Computed values

Compound	Space group	Case	Method	Remark	Maximum zone-center phonon frequency (no LO-TO splitting) [cm-1]	expt.
Al₂B₃N₄Sb	Imm2	-	PET-OMAD-S (machine-learned potential)	without LO-TO splitting	976	-
ZrS₂	R3̄m	-	HSE06+D3(BJ)	without LO-TO splitting	339	ZrS2 (1T trigonal, P-3m1): highest zone-centre phonon 334 cm⁻¹ (300 K, micro-Raman spectroscopy)
Li2HgSnSSe3	Cm	-	DFT (r2SCAN)	without LO-TO splitting	372	-
MgSbO2F	P21/m	-	r2SCAN+rVV10	without LO-TO splitting	696	-
Mg2Al2S2Se3	P-3m1	-4.5% uniaxial strain along [1-100], other dimensions held	HSE06+D3	without LO-TO splitting	596	-
Hg₃ZnS₃Se	P3m1	-	MACE-MPA-0 (machine-learned potential)	without LO-TO splitting	287	-
Al3Sc2Au2Zn	P-4m2	-	DFT-PBEsol	without LO-TO splitting	305	-
W₅Cr	P4/mmm	-	DFT (r2SCAN)	without LO-TO splitting	310	-